First-principles data

[r2SCAN] Pd2BaSi2(110) surface in No. 123: WF = 3.08 eV
[r2SCAN] SnCoMn2Ti4(01-15) surface in No. 166: WF = 3.92 eV
[r2SCAN] α-Pt2Si(112) surface: WF = 5.25 eV; vs experimental value: Pt2Si (I4/mmm): work function = 5.17 eV (photoemission in ultrahigh vacuum)
[r2SCAN] MoCo2Zn in Fm-3m, (111) surface: WF = 4.76 eV
[r2SCAN] lautite (CuAsS) in Pnma, (201) surface: WF = 4.61 eV
[r2SCAN] AlCo2Mn2(105) surface in No. 139: WF = 4.39 eV
[r2SCAN+rVV10] CuMgZnTe3 in P-1, (014) surface: WF = 5.00 eV
[r2SCAN] Zr5N6(10-12) surface in No. 194: WF = 3.48 eV
[r2SCAN] ordered TaGe1.5Si0.5(11-20) surface in No. 151: WF = 4.33 eV
[r2SCAN] AlRe3Ti2(0001) surface in No. 194: WF = 4.01 eV
[r2SCAN+rVV10] Cu2KSb(0001) surface in No. 164: WF = 2.64 eV
[r2SCAN] CoSn-type TlPt(0001) surface: WF = 3.79 eV
[r2SCAN] RhAl in P213, (210) surface: WF = 4.68 eV
[r2SCAN] CrB-type IrTh(010) surface: WF = 3.85 eV
[r2SCAN] Co3Si in Cmmm, (010) surface: WF = 4.72 eV
[r2SCAN] AlCrMn2(331) surface in No. 225: WF = 4.45 eV